AlO3V in #148 | GGA-PBE (remark: doubtful: it includes the strain energy of another functional's geometry) | ΔE_f: -2.6 eV per atom
fcc Au | GGA-PBE | bulk modulus B: 146 GPa [expt.: bulk modulus = 180 GPa (fcc)]
Ca2AuAs in Fm-3m, -3% biaxial strain in the (110) plane | GGA-PBEsol | mass per unit volume: 6.659 g/cm^3 | average distance from each atom to its closest neighbor: 3.002 angstrom | min. Au–1NN distance: 3.007 angstrom | maximum first-shell Au–neighbour separation r_max: 3.106 angstrom | ε_⊥ (normal to the (110) plane): 2.095 %
FNNa2 in #187, at 5 GPa | PET-OMat-S (machine-learned potential) | volume: 13 Å³/atom
Na2O6TiW in #146 | GGA-PBE | ΔE_f: -2.4 eV per atom
AlAu2GaO4 in #164 | SevenNet-l3i5 (machine-learned potential) | volume: 12 Å³/atom
GeN4Sn2Zn in #82, -1.6% biaxial strain in the (001) plane | GGA-PBEsol | volume: 14 Å³/atom
B2NAs in P3m1, on the lattice of B2NP | PET-OMat-S (machine-learned potential) | Hill shear modulus: 127.0 GPa | Young's modulus E in the Hill approximation: 328.5 GPa | C11: 368.2 GPa | C12: 165.1 GPa | C13: 173.6 GPa | C33: 719.8 GPa
BiSbSeTe2 in #44 | PET-OMAD-S (machine-learned potential) | volume: 30 Å³/atom
HfO8Sn3 in #121 | GW (G0W0@PBEsol) | calculated bandgap energy: 3.0 eV
LaBiAl2O6 in P4/mmm | GGA-PBE | mass per unit volume: 7.538 g/cm^3 | average distance from each atom to its closest neighbor: 2.054 angstrom | a: 3.801 angstrom | c-axis length: 7.591 angstrom | average Bi-site bond length (12 nearest neighbors): 2.689 angstrom
CGeSn2 in #6 | LAK (remark: doubtful: it includes the strain energy of another functional's geometry) | ΔE_f: 0.7 eV per atom
AlB4N5 in #160 | GFN1-xTB (tight binding) | effective mass of electrons: 2.52 m_e
Na2IrO3 in C2/m | DFT-LDA | magnetization M: 0.0 Bohr magnetons per atom
AlC2GaMn6 in #225 | CHGNet 0.3.0 (machine-learned potential) | volume: 11 Å³/atom
zinc-blende CdTe in #216, -0.5% uniaxial strain along [111] | GGA-PBEsol | volume: 34 Å³/atom [expt.: unstrained CdTe (F-43m): volume = 34.01 Å³/atom (diffraction)]